1. Ge2SiN4 in Pm: PET-OMAD-S+D3(BJ) (machine-learned potential) volume per atom 11.6 Å3/atom
2. Fe6GaSn in P-6m2: PBE volume per atom 13.1 Å3/atom
3. monoclinic Sb4Bi3Br3 in No. 12: PBE volume per atom 35.1 Å3/atom
4. tetragonal FePd6Au in No. 123, (110)-plane biaxial strain: +1.5%: PBE volume per atom 15.6 Å3/atom
5. orthorhombic Sn3GeSe4 in No. 74: PBEsol volume per atom 25.2 Å3/atom
6. orthorhombic Ba2OFCl in No. 67: PBE volume per atom 27.3 Å3/atom
7. orthorhombic Ba2SrZr3O9 in No. 25: rigid-ion Morse (force field) (remark: doubtful) volume per atom 14.6 Å3/atom
8. hexagonal NiBN2 in No. 187: LDA volume per atom 10.6 Å3/atom
9. cubic Sr2HfSnO6 in No. 225, 6 GPa: PET-MAD-S 1.6 (machine-learned potential) volume per atom 13.2 Å3/atom
10. AgTlTe in Pnma: optB88-vdW volume per atom 29.8 Å3/atom; vs measured: volume = 27.44 Å³/atom (diffraction)
11. orthorhombic Nb3W4Mo in No. 35, (001)-plane biaxial strain: -2%: vdW-DF volume per atom 16.9 Å3/atom
12. monoclinic HfZrO4 (HZO) in No. 7: PBEsol volume per atom 11.1 Å3/atom
13. Ga6SbBi5 in Cm, -4.5% uniaxial strain along [010]: PBEsol volume per atom 30.5 Å3/atom
14. cubic Fe15Co in No. 221: PET-OMat-S (machine-learned potential) volume per atom 11.5 Å3/atom
15. orthorhombic Na2Bi2O3Se in No. 44: PBE volume per atom 21.5 Å3/atom
16. InGa2P3 in P3m1, +1.5% biaxial strain in the (0001) plane: GFN1-xTB (tight binding) volume per atom 23.9 Å3/atom
17. rhombohedral Mg2CdZn5Se8 in No. 160, (0001)-plane biaxial strain: -2%: PBEsol volume per atom 23.9 Å3/atom
18. BaPbHf2O6 in P4/mmm: PBEsol volume per atom 14.1 Å3/atom
19. trigonal LiVW2O9 in No. 164: PBE+U volume per atom 12.9 Å3/atom
20. orthorhombic Ti2CoNi3Si6 in No. 38, uniaxially strained by +2% along [001]: PBEsol volume per atom 13.7 Å3/atom
21. orthorhombic Nb2S5 in No. 65: PET-MAD-S 1.6 (machine-learned potential) volume per atom 24.9 Å3/atom
22. tetragonal TmCuAs2 in No. 129: PBE (remark: not the ground state) volume per atom 18.8 Å3/atom; vs measured: volume = 18.15 Å³/atom (295 K, diffraction)
23. LiAg2Ge in Fm-3m: PBE volume per atom 16.6 Å3/atom; vs measured: volume = 15.82 Å³/atom (diffraction)
24. tetragonal Ag2MnSnS4 in No. 121, (001)-plane biaxial strain: -1%: MACE-MPA-0 (machine-learned potential) volume per atom 23.8 Å3/atom
25. Cd3Mg5S8 in P3m1: PBEsol volume per atom 23.4 Å3/atom
26. Ta3Ag in Pm-3n: EAM (force field) volume per atom 18.7 Å3/atom
27. CdSnO3 in R32, +0.75% uniaxial strain along [1-100]: PBEsol volume per atom 13.0 Å3/atom
28. Co5Pd in Amm2, +3% biaxial strain in the (001) plane: PET-OMat-S (machine-learned potential) volume per atom 12.1 Å3/atom
29. monoclinic Mg2HgIn2Pb in No. 6, (010)-plane biaxial strain: -1%: MACE-MPA-0 (machine-learned potential) volume per atom 25.3 Å3/atom
30. rhombohedral Sn5C4Ge in No. 160: LDA volume per atom 17.1 Å3/atom
31. trigonal Cu2GaAlO4 in No. 164: PBEsol volume per atom 10.4 Å3/atom
32. SnO2 in P3221: PBE volume per atom 18.5 Å3/atom; vs measured: SnO2 (P42/mnm): volume = 11.92 Å³/atom (diffraction)